{"formula": "RbIn4I5", "sg": "I4/m", "case": "+2.25% biaxial strain in the (001) plane", "xc": "r2SCAN", "volume [Å³ per atom]": 46}
{"formula": "BaOsO₃", "sg": "Pm-3m", "case": "external pressure of 4 GPa", "xc": "r2SCAN+SOC", "volume [Å³ per atom]": 13}
{"formula": "AgGa2SbSe2", "sg": "I-4m2", "xc": "PBEsol", "theoretical band-gap energy [eV]": 0.0}
{"formula": "LaCu2BiO2Se2", "sg": "P4mm", "case": "+0.5% biaxial strain in the (100) plane", "xc": "LC-ωPBE", "theoretical band-gap energy [eV]": 5.4}
{"formula": "ScSBr", "sg": "C2/m", "xc": "LDA", "volume [Å³ per atom]": 26}
{"formula": "Rb₂AuBr", "sg": "Cmcm", "xc": "WC", "lowest zone-centre optic mode frequency (negative when imaginary) [cm⁻¹]": 21.26}
{"formula": "RbLi₂Bi", "sg": "Fm-3m", "xc": "HSE06", "volume [Å³ per atom]": 27}
{"formula": "RbKTl₂Ag₄Te₄", "sg": "C2/m", "xc": "PBEsol", "ΔE_f [eV atom⁻¹]": -0.4}
{"formula": "Ag2SiSe3", "sg": "C2/c", "xc": "PET-OMat-S (machine-learned potential)", "lowest zone-centre optic mode frequency (negative when imaginary) [cm⁻¹]": -36.44}
{"formula": "Sr2PbO4", "sg": "Cmce", "xc": "LDA", "remark": "doubtful: it includes the strain energy of another functional's geometry", "ΔE_f [eV atom⁻¹]": -2.3, "lab value": "Sr2PbO4 (Pbam): formation enthalpy = -1565 kJ/mol (powder, 298.15 K, isoperibol solution calorimetry in 6M HCl)"}
{"formula": "CsPSSe2", "sg": "Immm", "xc": "LDA", "ΔE_f [eV atom⁻¹]": -0.6}
{"formula": "Ti₃O", "sg": "Cmcm", "xc": "r2SCAN", "ΔE_f [eV atom⁻¹]": -1.3}
{"formula": "AgBiSBr2", "sg": "Cmcm", "xc": "PBEsol", "θ_D^el [K]": 183.4}
{"formula": "HfTaN", "sg": "Cmmm", "xc": "HSE06", "DOS within ~0.2 eV of E_F [states/eV per atom]": 0.377}
{"formula": "strontium aluminate", "sg": "P2₁/m", "xc": "r2SCAN", "remark": "without LO-TO splitting", "top zone-centre optical mode [cm⁻¹]": 708}
{"formula": "Zr2MoAu", "sg": "P4/mmm", "xc": "r2SCAN+SOC", "ΔE_f [eV atom⁻¹]": -0.4}
{"formula": "CaV2Ga4", "sg": "I4/mmm", "xc": "HSE06", "volume [Å³ per atom]": 16}
{"formula": "Y₂AsPSe₈", "sg": "C2", "xc": "SevenNet-0+D3(BJ) (machine-learned potential)", "remark": "doubtful: it relaxed to a cell whose proportions differ from the given one's by over 8%", "K_0 [GPa]": 36}
{"formula": "manganese monogermanide", "sg": "P6/mmm", "xc": "HISS", "magnetic moment [μ_B/atom]": 2.0, "lab value": "MnGe (cubic B20 (FeSi type), P213): saturation moment per atom = 1 μB (ceramic, high-field magnetisation)"}
{"formula": "BaSr₂CaSe₄", "sg": "Cmmm", "xc": "PBEsol", "highest Gamma-point phonon wavenumber of the calculated cell [cm⁻¹]": 196.7, "ΔH_mix relative to Ba₃CaSe₄ (Cmmm) and Sr₃CaSe₄ (Cmmm) [meV/atom]": -3.214, "hole effective mass m_h* harmonically averaged over directions [m0]": 0.408, "VRH shear modulus G [GPa]": 27.89, "E_Hill [GPa]": 69.44, "Hill-averaged Poisson ratio": 0.245}
{"formula": "ordered Hf₁.₅Zr₀.₅Sn", "sg": "P-4m2", "case": "under biaxial strain of -1.5% in the (001) plane", "xc": "HSE06", "volume [Å³ per atom]": 22}
{"formula": "Cs₃Au₂Br", "sg": "P4/mmm", "xc": "r2SCAN", "theoretical lowest direct bandgap [eV]": 2.556}
{"formula": "CaY₂SnO₆", "sg": "R3", "xc": "PBEsol", "K_0 [GPa]": 134}
{"formula": "L10 MnPd", "xc": "PBEsol", "DOS within ~0.4 eV of E_F [states/eV per atom]": 0.546, "largest single-site spin moment (m_max) [μB]": 3.706, "lab value": "MnPd (CuAuI type, P4/mmm): ordered moment = 4.4 μB (for Mn, 298 K, neutron diffraction)"}
{"formula": "ScAg₂Si₂", "sg": "I4/mmm", "xc": "r2SCAN", "theoretical band-gap energy [eV]": 0.0}
{"formula": "HfMnAu₄", "sg": "P4/mmm", "case": "external pressure of 8 GPa", "xc": "HSE12s", "volume [Å³ per atom]": 17}
{"formula": "SrRhNiGa₂", "sg": "I-4m2", "xc": "HSE06", "remark": "without LO-TO splitting", "top zone-centre optical mode [cm⁻¹]": 263}
{"formula": "Mg2ZnCd2S2Te3", "sg": "Cm", "xc": "PBEsol", "K_0 [GPa]": 46}
{"formula": "NaYAs₂O₇", "sg": "C2", "case": "under uniaxial strain of +2% in the [100] direction, other dimensions fixed", "xc": "r2SCAN", "lowest zone-centre optic mode frequency (negative when imaginary) [cm⁻¹]": -35.90, "average electronic part of the relative permittivity": 2.880, "orientationally averaged refractive index in the long-wavelength limit": 1.697}
{"formula": "Fe₄RuIrAl₆", "sg": "I4/mmm", "xc": "rev-vdW-DF2", "theoretical band-gap energy [eV]": 0.0}
{"formula": "Pb₄CdS₅", "sg": "R-3m", "xc": "HSE06", "remark": "without LO-TO splitting", "top zone-centre optical mode [cm⁻¹]": 246}
{"formula": "Ba₂PbF₆", "sg": "Immm", "xc": "PBE0", "theoretical lowest direct bandgap [eV]": 7.503}